{"formula": "chalcopyrite-type zinc germanium phosphide", "experimental value": "bulk modulus = 79 GPa (energy-dispersive x-ray diffraction in a diamond anvil cell)", "xc": "r²SCAN+rVV10", "bulk modulus [GPa]": 87}
{"formula": "InSiO3", "sg": "P-31m", "xc": "r2SCAN meta-GGA", "bulk modulus [GPa]": 133}
{"formula": "Mn5Ga2Si", "sg": "I4/mmm", "xc": "r2SCAN meta-GGA", "bulk modulus [GPa]": 127}
{"formula": "ScAlN2", "sg": "Pna21", "xc": "r2SCAN meta-GGA", "bulk modulus [GPa]": 166}
{"formula": "SrSeO4 (strontium selenate)", "sg": "I4_1/a", "xc": "r2SCAN meta-GGA", "bulk modulus [GPa]": 77}
{"formula": "Ti6Al2C", "sg": "P-3m1", "xc": "r2SCAN meta-GGA", "bulk modulus [GPa]": 128}
{"formula": "SrIn2As2", "sg": "P6_3/mmc", "xc": "r²SCAN+rVV10", "bulk modulus [GPa]": 53}
{"formula": "ZnAlPS", "sg": "R3m", "xc": "r2SCAN meta-GGA", "bulk modulus [GPa]": 83}
{"formula": "Y3Ni6Zn2", "sg": "Im-3m", "xc": "r2SCAN meta-GGA", "bulk modulus [GPa]": 110}
{"formula": "MnPd7Ge2", "sg": "I4/mmm", "xc": "r2SCAN meta-GGA", "bulk modulus [GPa]": 157}
{"formula": "YCu3Cr4O12", "sg": "Im-3", "xc": "r²SCAN+U", "bulk modulus [GPa]": 230}
{"formula": "In3SiO6", "sg": "R-3", "xc": "r2SCAN meta-GGA", "bulk modulus [GPa]": 166}